First-principles data

crystal & symmetry & system & method & remark & highest optical phonon frequency at Γ [cm^-1] & lab value \\
\hline
ZnCdS₂ & #186 & ε_biax = -2% in the (10-10) plane & DFT (PBEsol) & without LO-TO splitting & 347 & - \\
GeSi₃ & #156 & at a pressure of 1 GPa & GFN1-xTB (tight binding) & without LO-TO splitting & 455 & Si0.75Ge0.25 (diamond-type random alloy, Fd-3m): highest zone-centre phonon = 502 cm⁻¹ (film, 300 K, Raman scattering) \\
Pd₂SeTe & #187 & - & PET-OMAD-S (machine-learned potential) & without LO-TO splitting & 190 & - \\
In₂NP & #156 & - & SevenNet-0 (machine-learned potential) & without LO-TO splitting & 408 & - \\
InAlN2 & P3m1 & - & DFT (PBE) & without LO-TO splitting & 690 & - \\
Li3Pb & Fm-3m & on the lattice of Li3Ge & DFT (PBE) & without LO-TO splitting & 420 & - \\
Al₂Na₂SSe₃ & #156 & - & PET-OMAD-S+D3(BJ) (machine-learned potential) & without LO-TO splitting & 616 & - \\
Pb₂SSe & #129 & - & r2SCAN+rVV10 & without LO-TO splitting & 188 & - \\
Mg3As2 & Pn-3m & +2.4% biaxial strain in the (001) plane, other dimensions held & DFT-LDA & without LO-TO splitting & 357 & - \\
CdI2-type tin diselenide & - & - & optB88-vdW & without LO-TO splitting & 225 & - \\
magnesium oxide & #136 & with the lattice vectors of ZnO & DFT-LDA & without LO-TO splitting & 632 & unstrained MgO (rocksalt, Fm-3m): highest zone-centre phonon = 396 cm⁻¹ (single crystal, 300 K, infrared spectroscopic ellipsometry) \\
rock-salt scandium nitride & #225 & - & DFT (PBEsol) & without LO-TO splitting & 304 & ScN (Fm-3m): highest zone-centre phonon = 340.7 cm⁻¹ (film, spectroscopic ellipsometry) \\